Simulation summary

| Crystal | Space group | Case | Method | Remark | Result | measured |
|---|---|---|---|---|---|---|
| CuPbF6 | R-3, No. 148 | - | GGA-PBEsol | without LO-TO splitting | maximum zone-center phonon frequency (no LO-TO splitting) 463 cm-1 | - |
| ScZrSnN | P63mc | - | GGA-PBEsol | - | room-temperature resistivity 20.3 uOhm cm | - |
| BaSr2Bi2 | P-3m1, No. 164 | - | AFQMC | - | cohesion energy 3.114 eV per atom | - |
| NiPtAs4 | P2_1/c, No. 14 | - | HSE03 | - | calculated bandgap energy 0.00 eV | - |
| TaNiAl | P-6m2, No. 187 | - | GGA-PBEsol | - | average DOS within approximately ±0.2 eV of the Fermi level 0.805 states/eV per atom; average vF 2.300 10⁵ m/s; Voigt–Reuss–Hill shear modulus 84.41 GPa; Hill Young's modulus EH 220.1 GPa; single-crystal elastic constant C11 308.6 GPa; single-crystal elastic constant C12 145.7 GPa | - |
| GaSiP | R3m, No. 160 | - | optB88-vdW | doubtful: it includes the strain energy of another functional's geometry | E_f -0.24 eV per atom | - |
| Au2AgIn2Sn | P-4m2 | -2.25% biaxial strain in the (001) plane | HSE | doubtful | ΔE vs. the undeformed cell 5.436 meV atom⁻¹ | - |
| Pt4SO3 | I-42m, No. 121 | - | PET-OMAD-S (machine-learned potential) | - | cell volume per atom 13.9 Å³/atom | - |
| GaAl2P2As | P3m1 | -1% uniaxial strain along [11-20] | r²SCAN | - | cell volume per atom 21.1 Å³/atom | - |
| Mg4AuAg2 | R-3m, No. 166 | - | r2SCAN+SOC | - | E_f -0.27 eV per atom | - |
| In2Si2O7 (indium pyrosilicate) | P2_1/c, No. 14 | - | HSE | - | cell volume per atom 11.9 Å³/atom | In2Si2O7 (C2/m): volume = 11.89 Å³/atom (300 K, diffraction) |
| SiGe | P63/mmc | - | GGA-PBEsol | - | average DOS within approximately ±0.2 eV of the Fermi level 0.367 states/eV per atom; average vF 11.03 10⁵ m/s; energy relative to zinc blende 261.4 meV atom⁻¹ | - |
| tetragonal CHN | I4mm | at 6 GPa | PET-OMAD-S+D3(BJ) (machine-learned potential) | without LO-TO splitting | maximum zone-center phonon frequency (no LO-TO splitting) 3023 cm-1 | - |
| Bi2WO6 | Aea2 | at 2 GPa | r²SCAN | doubtful: two programs disagree under PBEsol | shortest W nearest-neighbour distance 1.795 Å | - |
| TaMoAu | Cmmm | - | rSCAN | - | average DOS within approximately ±0.4 eV of the Fermi level 0.628 states/eV per atom | - |
| F (elemental fluorine) | Cmce, No. 64 | at 3 GPa | HSE06+D3 | without LO-TO splitting | maximum zone-center phonon frequency (no LO-TO splitting) 1098 cm-1 | - |
| CsVOBrCl3 | P1, No. 1 | -2% biaxial strain in the (100) plane | r²SCAN | doubtful | static dielectric constant ε0 6.4 | - |
| ZrGeO4 (zirconium orthogermanate) | I4_1/amd, No. 141 | - | HSE | - | calculated bandgap energy 6.31 eV | - |
| GaAlNSb | Pmn21 | - | MACE-MPA-0 (machine-learned potential) | doubtful: it relaxed to a cell whose proportions differ from the given one's by over 8% | Voigt–Reuss–Hill shear modulus 21.15 GPa; Hill Young's modulus EH 53.94 GPa; Poisson's ratio (Voigt–Reuss–Hill average) 0.275; polycrystalline P-wave velocity 3.752 km/s; vt (polycrystal) 2.090 km/s; Debye temperature derived from elastic moduli 255.5 K | - |
| ordered Zr0.5Hf0.5GeSb | P4mm, No. 99 | on the lattice of ZrNbGe2Sb2 | BEEF-vdW | - | average DOS within approximately ±0.2 eV of the Fermi level 0.343 states/eV per atom | - |
| Sc3Au2Rh | P4/mmm, No. 123 | - | HSE | - | average DOS within approximately ±0.2 eV of the Fermi level 0.478 states/eV per atom | - |
| ordered Ga0.5Al0.5BP2 | Pm, No. 6 | -2.4% biaxial strain in the (100) plane, other dimensions held | HSE | - | lowest ω_opt(Γ) (< 0 if imaginary) 80.42 cm-1 | - |
| CdZn6S7 | R3m, No. 160 | - | PET-OMAD-S (machine-learned potential) | without LO-TO splitting | maximum zone-center phonon frequency (no LO-TO splitting) 349 cm-1 | - |
| tetragonal PbTiO3 | P4mm | +2.25% shear strain between [001] and [100] | HSE | - | calculated min. direct gap 4.003 eV | - |